First-principles data

Ga-doped layered hexagonal Al0.67Sc0.33N (16.7% of cation sites, layers held flat) (film constrained in plane to the (0001) net of the wurtzite phase, equibiaxial strain -2%, alloy modeled by one Al24Sc16Ga8N48 SQS) was studied in DFT-PBEsol (remark: not checked against measurements), where its a equals 3.208 angstrom and its cell length c equals 4.671 angstrom. rutile-phase TiO2 containing 2 Sc in place of Ti and 2 F in place of O per 8 formula units (most stable configuration found, cell and ions fully relaxed, P1 symmetry, ideal rutile axes (a ≤ b)) was studied in r2SCAN+rVV10 (remark: not checked against measurements), where its lattice constant a equals 4.639 angstrom, its b equals 4.642 angstrom, its unit-cell dimension c equals 3.027 angstrom, its volume per f.u. equals 32.60 Å³ and its greatest deviation of any interaxial angle from 90° equals 0.3 deg. Within DFT (LDA), wurtzite AlN with Zn on 8.33% of the cation sites and Hf on 8.33% of the cation sites ((0001) film at -2% biaxial strain, one quasi-random Al40Zn4Hf4N48 cell) (remark: not checked against measurements) is found to have an a of 3.081 angstrom and a cell length c of 5.045 angstrom. Within DFT (LDA), a rutile cell of 8 TiO2 formula units with 2 Ti replaced with Al and 1 O atom removed (lowest-energy configuration found, (101) film strained 50% of the way to the IrO2 lattice, space group P1, ideal rutile axes) (remark: not checked against measurements) is found to have a lattice constant a of 4.532 angstrom, a b of 4.472 angstrom, a unit-cell dimension c of 2.930 angstrom, a volume per f.u. of 29.68 Å³ and a greatest deviation of any interaxial angle from 90° of 1.7 deg. Within DFT-PBEsol, w-Al0.67Sc0.33N:La with La at 16.7% of cation sites ((0001) layer biaxially strained by +1%, one Al24Sc16La8N48 quasirandom cell, no configurational averaging) (remark: not checked against measurements) is found to have an a of 3.454 angstrom and a cell length c of 5.063 angstrom. anatase-phase TiO2 ((100) film at +1% biaxial strain, space group Imma, the ideal anatase cell's axes) was studied in r2SCAN+rVV10 (remark: not checked against measurements), where its lattice constant a equals 3.743 angstrom, its b equals 3.813 angstrom, its unit-cell dimension c equals 9.623 angstrom and its volume per f.u. equals 34.34 Å³. Within DFT-r2SCAN, zincblende Al0.67Sc0.33N with 8.33% of the cations replaced by Mg and 8.33% of the anions by O (zero stress, one Al28Sc16Mg4N44O4 special quasirandom structure (SQS)) (remark: not checked against measurements) is found to have an a of 4.556 angstrom. Pb-doped anatase TiO2 with 1 Pb on the Ti sublattice and 2 H at interstitial sites per 8 f.u. (stress-free P2 structure, lowest-energy arrangement identified, parent anatase axes, a ≤ b) was studied in DFT (LDA) (remark: not checked against measurements), where its lattice constant a equals 3.705 angstrom, its b equals 3.705 angstrom, its unit-cell dimension c equals 10.639 angstrom, its volume per f.u. equals 36.49 Å³ and its greatest deviation of any interaxial angle from 90° equals 1.3 deg. CaTiO3 (perovskite, 8 f.u. cell, 5 Sn in place of Ti) (SQS, no configurational averaging, zero stress, space group: P1, pseudocubic axes: a ≤ b ≤ c) was studied in r2SCAN+rVV10 (remark: not checked against measurements), where its lattice constant a equals 3.888 angstrom, its b equals 3.899 angstrom, its unit-cell dimension c equals 3.904 angstrom, its volume per f.u. equals 59.17 Å³, its average M–X–M angle between connected octahedra equals 148.9 deg and its greatest deviation of any interaxial angle from 90° equals 1.6 deg. rock salt Al0.75Sc0.25N with In on 8.33% of the cation sites (stress-free, one quasi-random Al32Sc12In4N48 cell) was studied in r2SCAN+rVV10 (remark: not checked against measurements), where its a equals 4.228 angstrom. Within DFT-HSE06, wurtzite-structure AlN containing 8.33 at.% beryllium and 8.33 at.% germanium relative to total cations (zero stress, one Al40Be4Ge4N48 special quasirandom structure (SQS)) (remark: not checked against measurements) is found to have an a of 3.087 angstrom and a cell length c of 4.945 angstrom. the Sr3Hf2O7 member of the Ruddlesden-Popper homologous series ((001) film at +2% biaxial strain, space group Cmc21, the ideal Ruddlesden-Popper cell's axes a ≤ b) was studied in DFT-PBEsol (remark: not checked against measurements), where its lattice constant a equals 4.162 angstrom, its b equals 4.162 angstrom, its unit-cell dimension c equals 20.410 angstrom, its volume per f.u. equals 176.75 Å³ and its average M–X–M angle between connected octahedra equals 160.1 deg. Within r2SCAN+rVV10, Ba-doped polar orthorhombic Hf0.5Zr0.5O2 (Pca2₁) with Ba on 3.12% of cation sites and charge-compensating vacancies on 1.56% of O sites ((111) layer biaxially strained by -1%, one Zr16Hf15BaO63 quasirandom cell, no configurational averaging) (remark: not checked against measurements) is found to have an a of 5.247 angstrom, a lattice parameter b of 5.025 angstrom and a cell length c of 5.069 angstrom. zinc blende AlN co-doped with 16.7% Zn and 16.7% Hf on the cation sites (zero stress, one Al32Zn8Hf8N48 special quasirandom structure (SQS)) was studied in DFT-r2SCAN (remark: not checked against measurements), where its a equals 4.500 angstrom. Within DFT (LDA), wurtzite Al0.67Sc0.33N with Be on 8.33% of the cation sites and O on 8.33% of the anion sites (stress-free, one quasi-random Al28Sc16Be4N44O4 cell) (remark: not checked against measurements) is found to have an a of 3.237 angstrom and a cell length c of 4.860 angstrom. SrAg2 [No. 74] (cell setting with a < b < c) was studied in DFT-r2SCAN, where its lattice constant a equals 4.815 angstrom, its b equals 7.710 angstrom and its cell length c equals 8.252 angstrom. Experimentally, it has a = 4.817, b = 7.71, c = 8.263 Å (diffraction, on the paper's own axes).